DFT results

formula; space group; system; method; remark; result; observed
cubic perovskite BaNbO3; Pm-3m; -; DFT (PBEsol); -; intrinsic resistivity at 300 K 8.5 μΩ cm; -
ClIOTa; C2/m; -; r2SCAN+rVV10; -; heat of formation -1.81 eV per atom; -
Cl5GeMg2P; P3m1; -; HSE06 hybrid DFT; -; calculated min. direct gap 3.49 eV; -
YPt2Ga2 intermetallic; I4/mmm; -; DFT (PBE); -; "density 10.81 g cm⁻³; energy above the lowest-energy combination of other phases 14 meV/atom; cohesion energy 5.01 eV per atom; total density of states (TDOS) at EF 0.54 per eV per atom"; -
alpha-beryllium hydride; -; -; r2SCAN meta-GGA; -; bulk modulus B0 27 GPa; -
cubic germanium telluride; -; -; r2SCAN meta-GGA; -; volume 26.7 Å³/atom; volume = 26.81 Å³/atom (diffraction)
MgS2 (magnesium sulfide); Pa-3; -; r2SCAN+rVV10; -; "density 2.61 g cm⁻³; energy above the lowest-energy combination of other phases -5 meV/atom; cohesion energy 3.79 eV per atom"; -
BeZnH4; C2221; -; r2SCAN+rVV10; -; heat of formation 0.00 eV per atom; -
ordered In0.5Ga0.5SiTe3; R3; -; r2SCAN+rVV10; -; volume 30.1 Å³/atom; -
BaPd2P2 (barium palladium phosphide); P4/mmm; wavelength: 633, thickness: 10; DFT (PBEsol); -; "minimum plasma energy over polarizations 3.10 eV; reflectance (633 nm) 40 %; plasmonic quality factor −ε1/ε2 at 633 nm 0.00; L* colour parameter 68; a* value 0.00; colour coordinate b* 5"; -
potassium tribromide (KBr3); Pbca; -; r2SCAN+rVV10; -; heat of formation -1.02 eV per atom; -
H4K2ORb2; Fmm2; -; rev-vdW-DF2; -; magnetic moment 0.00 Bohr magnetons per atom; -
Li6NiZn2Si3; Cc; -; r2SCAN, from the optical spectrum; -; Drude plasma energy ħω_p 4.69 eV; -
Cs2TiBr6; Fm-3m; -; r2SCAN+rVV10 with independent particles and r2SCAN+rVV10's gap, where absorption reaches 1 per μm; by direct transitions alone, 0.22 eV above the indirect gap; photon energy at α = 1 × 10⁴ cm⁻¹ 2.02 eV; -
Li2MgSe4Si; I-4; -; r2SCAN meta-GGA; -; "maximum zone-center phonon frequency without the nonanalytic correction 418 1/cm; position of the strongest Raman peak between 120 and 400 cm⁻¹ 223 1/cm; Raman scattering efficiency of the strongest peak in the 120–400 cm⁻¹ range 309.5 10⁻⁹ per cm and steradian; total Raman scattering efficiency in the 120–400 cm⁻¹ range (excluding LO modes) 736.8 10⁻⁹ per cm and steradian; integrated intensity of the strongest Raman peak between 120 and 400 cm⁻¹ relative to the whole spectrum 36 %"; -
CFO3Rb3; R-3c; -; r2SCAN meta-GGA; -; "ε∞ 2.27; lowest zone-center optical phonon frequency 43 1/cm; highest Γ-point phonon frequency including LO–TO splitting 1440 1/cm"; -
Cd3NaO6Sb; R-3c; -; r2SCAN meta-GGA; -; volume 13.3 Å³/atom; -
NaInPb6 intermetallic; Fm-3m; -; r2SCAN meta-GGA; -; magnetic moment 0.00 Bohr magnetons per atom; -
Ca11Si4O18S; I4/mmm; -; r2SCAN meta-GGA; -; magnetic moment 0.00 Bohr magnetons per atom; -
Bi3Br3O2S; P4mm; -; r2SCAN+rVV10, averaged at 300 K; -; mean hole effective mass mh* 0.22 m_e; -
CsRbNaPO4; P21/m; -; r2SCAN meta-GGA; -; "density 4.01 g cm⁻³; energy above the lowest-energy combination of other phases -4 meV/atom; cohesion energy 4.53 eV per atom"; -
gamma-P3N5; Imm2; -; HSE06 hybrid DFT; -; magnetic moment 0.00 Bohr magnetons per atom; -
V2Be3B (vanadium beryllium boride); P63/mmc; -; r2SCAN meta-GGA; -; volume 8.9 Å³/atom; -
Ge2Hg2O5; C2; -; r2SCAN with independent particles and HSE06's gap, at long wavelengths; -; "independent-particle birefringence Δn in the long-wavelength limit 0.337; index of refraction n(λ → ∞) at the independent-particle level 1.96"; -
NaMgPO4; I-4; -; r2SCAN+rVV10; without LO-TO splitting; highest-frequency Γ mode without LO–TO splitting 1039 1/cm; -
cesium tantalate (CsTaO3); R3m; -; r2SCAN meta-GGA; -; electronic dielectric permittivity εel (r2SCAN meta-GGA) 4.45; -
Nb3O12Rb4Sb; R-3m; -; r2SCAN meta-GGA; -; magnetic moment 0.00 Bohr magnetons per atom; -
Rb2PdAs2 (rubidium palladium arsenide); Cmcm; -; r2SCAN meta-GGA; -; ε∞ 6.89; -
CuGaBr4 (copper gallium bromide); P-42c; -; r2SCAN+rVV10; -; magnetic moment 0.00 Bohr magnetons per atom; -
NaO8P2Sb; C2/m; -; r2SCAN+rVV10; -; static k value 7.5; -
TlCu4Te4; C2/m; -; r2SCAN+rVV10; -; "density 6.95 g cm⁻³; energy above the lowest-energy combination of other phases 15 meV/atom; cohesion energy 3.33 eV per atom; total density of states (TDOS) at EF 0.34 per eV per atom"; -
lithium indium diselenide (LiInSe2); R-3m; -; r2SCAN meta-GGA; -; calculated min. direct gap 1.52 eV; LiInSe2 (Pna21): band gap = 2.83 eV (298 K)